First-principles data

compound & space group & case & theory & result & lab value \\
\hline
Zr$_{5}$Te$_{2}$ & I4/mmm, no. 139 & - & r2SCAN+D4 & net magnetic moment 0.00 μB/atom & - \\
Eu$_{2}$SnCl$_{6}$ & Immm, no. 71 & - & r2SCAN+rVV10 & volume 27.1 Å³/atom & - \\
TlAu2InS4 & P2/m & - & r2SCAN & net magnetic moment 0.00 μB/atom & - \\
NaTl$_{2}$ScBr$_{6}$ & Fm$\bar{3}$m, no. 225 & - & r2SCAN & density 4.94 g/cm³; cohesive energy 3.25 eV/atom & - \\
Li$_{2}$CaAu$_{4}$ & I4/mmm, no. 139 & - & phonons alone in PBEsol, at 300 K & mean free path of electrons at 300 K 16.3 nm & - \\
Cd2AlCl5 & I222 & - & r2SCAN+rVV10 & formation energy -1.34 eV/atom & - \\
cesium metaarsenite (CsAsO$_{2}$) & Pbcm, no. 57 & - & r2SCAN+rVV10 & density 4.64 g/cm³; energy above competing phases -10 meV/atom; cohesive energy 4.06 eV/atom & - \\
lithium chloride (LiCl) & Pnma, no. 62 & - & r2SCAN & reflectance at 58.4 nm by TDDFT 5.1 %; reflectance at 30.4 nm by TDDFT 0.16 %; depth of absorption at 58.4 nm by TDDFT 15.6 nm; depth of absorption at 30.4 nm by TDDFT 524.4 nm; depth of absorption at 30.4 nm over that at 58.4 nm 33.6 & - \\
LiCl$_{3}$·2H$_{2}$O & P2/m, no. 10 & - & r2SCAN+rVV10 & formation energy -1.08 eV/atom & - \\
rock-salt YBi & Fm-3m & - & PBEsol & phonon-limited resistivity at 300 K 20.4 μΩ cm & resistivity = 20 μΩ cm (single crystal, 300 K, four-probe) \\
KAu3S2 & P63/mmc & - & r2SCAN & density 5.80 g/cm³; energy above competing phases 93 meV/atom; cohesive energy 3.25 eV/atom & - \\
KNa2Li(SO4)2 & P-3 & - & r2SCAN, of the electrons alone, at long wavelengths & refractive index 1.529; birefringence 0.006 & - \\
Ra2SrBr6 & P-6 & - & r2SCAN & electronic permittivity 3.43 & - \\
Sc$_{3}$P$_{2}$ & Pnma, no. 62 & - & r2SCAN & formation energy -1.43 eV/atom & - \\
K$_{2}$ZnO$_{2}$ & I4/mmm, no. 139 & - & HSE06 & theoretical band gap 3.52 eV & - \\
spinel-type beryllium phosphorus nitride & - & - & r2SCAN & formation energy -0.59 eV/atom & - \\
BaGaSi & P6$_{3}$/mmc, no. 194 & - & PBEsol with the coupling to phonons & Sommerfeld coefficient γ 7.05 mJ/(mol K²) & - \\
wolframite InTaO4 & P2/c & - & optB86b-vdW & density 8.14 g/cm³; energy above competing phases -48 meV/atom & - \\
YCI & C2/m, no. 12 & - & r2SCAN+rVV10, from the optical spectrum & plasma energy of the free electrons 2.86 eV & - \\
zinc-blende lithium iodide & - & - & r2SCAN+rVV10 & largest coupling of a longitudinal thickness vibration 2.0 %; largest longitudinal piezoelectric strain coefficient 9.7 pC/N; largest longitudinal piezoelectric stress coefficient 0.16 C/m²; largest longitudinal piezoelectric voltage coefficient 218.3 mV m/N; hydrostatic piezoelectric coefficient 0.0 pC/N; largest piezoelectric shear coefficient 16.7 pC/N & - \\
La$_{3}$Y & Pm$\bar{3}$m, no. 221 & - & r2SCAN+rVV10 & volume 35.3 Å³/atom & - \\
ZrTeSe & P3m1 & - & r2SCAN+D4, for the best-conducting or the mean polarisation & photon energy at which transitions between bands give an ε2 of 1 for the best-conducting or the mean polarisation 0.63 eV & - \\
Sc2BeZn3 & R-3m & - & anisotropic Eliashberg theory in PBEsol & superconducting temperature by anisotropic Eliashberg theory 2.2 K & - \\
Zr3Nb6Ge2C7 & R-3m & - & r2SCAN & energy above competing phases 17 meV/atom; states at Fermi level 0.25 per eV per atom & - \\
Fe$_{2}$GaAl & I4/mmm, no. 139 & - & r2SCAN & volume 12.7 Å³/atom & - \\
LaNiP & P6$_{3}$/mmc, no. 194 & - & r2SCAN & formation energy -1.26 eV/atom & - \\
In6WO12 & R-3 & - & r2SCAN & formation energy -1.94 eV/atom & - \\
PrBi$_{2}$AuO$_{4}$ & P4/mmm, no. 123 & - & r2SCAN & density 9.60 g/cm³; energy above competing phases 82 meV/atom & - \\
Sr$_{5}$Hg$_{2}$Si & I4/mcm, no. 140 & - & r2SCAN & density 5.08 g/cm³; cohesive energy 2.23 eV/atom; states at Fermi level 0.627 per eV per atom & - \\
Rb2IrAs2 & Cmcm & no spin & r2SCAN & density 5.73 g/cm³; cohesive energy 3.27 eV/atom; states at Fermi level 0.775 per eV per atom & - \\
lithium boron nitride (Li$_{3}$BN$_{2}$) & C2/m, no. 12 & - & r2SCAN+rVV10 & formation energy -0.96 eV/atom & Li3BN2 (P42/mnm): formation enthalpy = -534 kJ/mol, or -0.923 eV per atom (give or take 0.029) \\
MgGeI4 & P2/m & - & r2SCAN+rVV10 & net magnetic moment 0.00 μB/atom & - \\